DFT results

Calculations on In2Te2Se (space group I41md) with r²SCAN+rVV10 (remark: without LO-TO splitting) yield a highest zone-center phonon of 225 cm-1. Calculations on Cu3ZnCr8Se16 (space group R3m) with r2SCAN meta-GGA (remark: without LO-TO splitting) yield a highest zone-center phonon of 283 cm-1. With r²SCAN+U, we obtain for Mg(VO)2(PO4)2 (space group C2/m) (remark: without LO-TO splitting) a highest zone-center phonon of 1178 cm-1. Calculations on Cs2In2(Te4O10)(TeO3)2 (space group P-1) with r2SCAN meta-GGA (remark: without LO-TO splitting) yield a highest zone-center phonon of 795 cm-1. Experiment gives Co2GeO4 (cubic normal spinel, Fd-3m) a highest zone-centre phonon of 760 cm⁻¹ (ceramic, 300 K, micro-Raman). Calculations on Co2GeO4 (space group R-3m) with r²SCAN+U (remark: without LO-TO splitting) yield a highest zone-center phonon of 745 cm-1. Calculations on RbNbO3 (space group P-1) with r2SCAN meta-GGA (remark: without LO-TO splitting) yield a highest zone-center phonon of 879 cm-1. With r2SCAN meta-GGA, we obtain for Y2Zr2N3 (space group C2/m) (remark: without LO-TO splitting) a highest zone-center phonon of 526 cm-1. Calculations on Mg2Ir5ZnB2 (space group P4/mbm) with r2SCAN meta-GGA (remark: without LO-TO splitting) yield a highest zone-center phonon of 581 cm-1. With r²SCAN+rVV10, we obtain for Ga4SnSe7 (space group Pc) (remark: without LO-TO splitting) a highest zone-center phonon of 291 cm-1. With r²SCAN+rVV10, we obtain for Mg4MnSe5 (space group Cm) (remark: without LO-TO splitting) a highest zone-center phonon of 318 cm-1. With r2SCAN meta-GGA, we obtain for AgGa5Se8 (space group C2) (remark: without LO-TO splitting) a highest zone-center phonon of 275 cm-1. With r2SCAN meta-GGA, we obtain for Rb2ScSi4O10F (space group I4/m) (remark: without LO-TO splitting) a highest zone-center phonon of 1142 cm-1. Calculations on Lu3TaO7 (space group P-1) with r2SCAN meta-GGA (remark: without LO-TO splitting) yield a highest zone-center phonon of 915 cm-1. With r²SCAN+rVV10, we obtain for ZnIn2SnSb4 (space group I-42m) (remark: without LO-TO splitting) a highest zone-center phonon of 192 cm-1. With r²SCAN+rVV10, we obtain for BiCuS2 (space group Pnma) (remark: without LO-TO splitting) a highest zone-center phonon of 329 cm-1. With r²SCAN+U, we obtain for BaCo3(P2O7)2 (space group P21/c) (remark: without LO-TO splitting) a highest zone-center phonon of 1209 cm-1.